{"compound": "monoclinic ordered GeS0.5Te0.5", "space_group": "Cm", "system": "(010) face, d_slab = 8.1 Å", "method": "GGA-PBE", "mean NN distance [Å]": 2.527, "film thickness measured between the outermost atomic centers [Å]": 6.376, "smallest interatomic separation [Å]": 2.386}
{"compound": "zinc-blende AlAs", "space_group": "F-43m", "system": "(110) surface, 18.2 Å film", "observed": "bulk AlAs (F-43m): band gap 2.16 eV (approximate)", "method": "PW91", "calculated energy band gap [eV]": 1.0}
{"compound": "beta-PtI2", "space_group": "P21/c", "system": "(001) face, d_slab = 6.7 Å", "method": "GGA-PBEsol", "EA [eV]": 5.2}
{"compound": "hexagonal WNbTe4", "space_group": "P-6m2", "system": "neutral W vacancy (V_W), 24-atom supercell", "method": "rev-vdW-DF2", "density of states within about 0.4 eV of the Fermi energy [states/eV per atom]": 0.729}
{"compound": "triclinic Al7P3Sb2As2", "space_group": "P1", "method": "GGA-PBE", "average distance from Sb to its 4 nearest neighbors [Å]": 2.649}
{"compound": "monoclinic ordered Sn0.5Ge0.5", "space_group": "P21/m", "system": "neutral Ge vacancy (V_Ge) (next to 1 Ge and 3 Sn), 24-site supercell, μ_Sn at the Sn-rich limit", "method": "revPBE", "remark": "doubtful: it includes the strain energy of another functional's geometry", "formation energy [eV]": 1.5}
{"compound": "Co2C", "space_group": "Pnnm", "system": "(001) surface, 7.1 Å film", "method": "LDA", "density of states within about 0.2 eV of the Fermi energy [states/eV per atom]": 1.450}
{"compound": "monoclinic Ge2SiC3", "space_group": "Cm", "method": "MACE-MPA-0 (machine-learned potential)", "polycrystalline shear modulus in the Voigt-Reuss-Hill approximation [GPa]": 65.43, "Hill Young's modulus EH [GPa]": 169.8, "VRH Poisson's ratio": 0.298, "HV (empirical estimate) [GPa]": 9.879, "polycrystalline longitudinal elastic wave velocity vl [km s⁻¹]": 6.885, "transverse wave speed cT in a polycrystalline solid [km s⁻¹]": 3.695}
{"compound": "Ta3Nb3P4N2", "space_group": "P1", "method": "PET-OMat-S (machine-learned potential)", "transverse wave speed cT in a polycrystalline solid [km s⁻¹]": 3.422, "Debye temperature from elastic constants [K]": 466.0}
{"compound": "rhombohedral BiSbSe2Te", "space_group": "R3m", "system": "two-dimensional structure, number of layers: 3", "method": "PBEsol+D3(BJ)", "EA [eV]": 4.9}
{"compound": "rhombohedral Cu2Ni3Co2", "space_group": "R3m", "method": "GGA-PBE", "mean atomic volume [Å³ per atom]": 11}
{"compound": "WP2", "space_group": "Cmc21", "method": "GGA-PBE", "density of states within about 0.2 eV of the Fermi energy [states/eV per atom]": 0.186}
{"compound": "ilmenite NaSbO3", "space_group": "R-3", "system": "(11-20) surface, 8.0 Å film", "observed": "bulk NaSbO3 (ilmenite, R-3): band gap 3.6 eV", "method": "HSE06@PBE", "calculated energy band gap [eV]": 3.7}
{"compound": "L12 Ni3Mn", "space_group": "Pm-3m", "system": "(111) face, d_slab = 4.1 Å", "method": "GGA-PBE", "degree of spin polarisation around EF [%]": -59.37, "highest spin magnetic moment among all atomic sites [μB]": 3.661}
{"compound": "monoclinic Mo2WS6", "space_group": "Cm", "system": "two-dimensional structure, number of layers: 2", "method": "PBE+D3(BJ)", "cleavage energy [J m⁻²]": 0.6}
{"compound": "monoclinic ordered Mg0.125Cd0.125Zn0.75O", "space_group": "Cm", "method": "GGA-PBEsol", "average distance from Mg to its 4 nearest neighbors [Å]": 1.977, "average distance from Cd to its 4 nearest neighbors [Å]": 2.159}
{"compound": "LuMg", "system": "thin film exposing the (11-20) face, ca. 10 Å thick", "method": "GGA-PBE", "work function φ [eV]": 3.2}
{"compound": "orthorhombic ordered Sn0.5Si0.5O2", "space_group": "Cmmm", "system": "(010) face, d_slab = 9.7 Å", "method": "HSE06@PBE", "EA [eV]": 5.1}
{"compound": "hexagonal GaS", "space_group": "P63mc", "system": "two-dimensional structure, number of layers: 2", "observed": "GaS (beta-GaS, hexagonal layered, P63/mmc): band gap 2.44 eV (few layers, 10.3 nm, spectroscopic imaging ellipsometry)", "method": "PBE0@PBE", "calculated energy band gap [eV]": 3.5}
{"compound": "GaSb-I", "system": "(110) face, d_slab = 4.4 Å", "observed": "ionisation energy 4.76 eV (single crystal, (110) face, photoelectric threshold)", "method": "revPBE", "ionization potential (IP) [eV]": 4.8}
{"compound": "Co3S4", "space_group": "I41/amd", "system": "neutral Co interstitial, 28-atom cell", "method": "GGA-PBEsol", "maximum atomic displacement in the host lattice [Å]": 0.403}
{"compound": "beta-Ge3N4", "system": "(0001) face, d_slab = 6.2 Å", "method": "WC", "EA [eV]": 5.2}
{"compound": "rhombohedral Sn4As3", "space_group": "R-3m", "system": "neutral Sn vacancy (V_Sn) (3-fold site), 28-site supercell, μ_Sn at the Sn-rich limit", "method": "GGA-PBE", "formation energy [eV]": 1.0}
{"compound": "rhombohedral ordered Mg0.5Hg0.5Se0.5Te0.5", "space_group": "R3m", "system": "(11-20) face, d_slab = 6.7 Å", "method": "r²SCAN", "ionization potential (IP) [eV]": 5.5}